At the HSE level, ScAlAs2S8 [P-4] shows a volume of 26 Å³ per atom. According to GGA-PBEsol, Zr2Fe3Si [P63/mmc] has a volume of 14 Å³ per atom. At the r²SCAN level, MgCd2Zn3S6 [P31m, #157] shows a volume of 22 Å³ per atom. At the HSE level, CsSnFBr2 [P21/m, #11] shows a volume of 33 Å³ per atom. At the r²SCAN level, NiRu2Cu2Al5 [Cm, #8] shows a volume of 14 Å³ per atom. At the PET-MAD-S 1.6 (machine-learned potential) level, ZrTaC2 [P4/nmm, #129] shows a volume of 12 Å³ per atom. According to AM05, aluminum orthovanadate (AlVO4) [Fd-3m, #227] has a volume of 11 Å³ per atom. At the MACE-MPA-0 (machine-learned potential) level, WPt2Si3 [Pmc21, #26] shows a volume of 15 Å³ per atom. According to rev-vdW-DF2, BaIn3Bi2 [C2/m, #12] has a volume of 34 Å³ per atom. At the r²SCAN level, HgPo [Fm-3m] shows a volume of 30 Å³ per atom. Experimentally, it has a volume of 30.52 Å³/atom (diffraction). According to rigid-ion Morse (force field), magnesium orthogermanate (Mg2GeO4) [Pbam, #55] has a volume of 10 Å³ per atom. In the lab, Mg2GeO4 (Fd-3m) shows a volume of 10.01 Å³/atom (diffraction). At the Stillinger-Weber (force field) level, Cd4SeTe2S [Pm, #6] shows a volume of 30 Å³ per atom.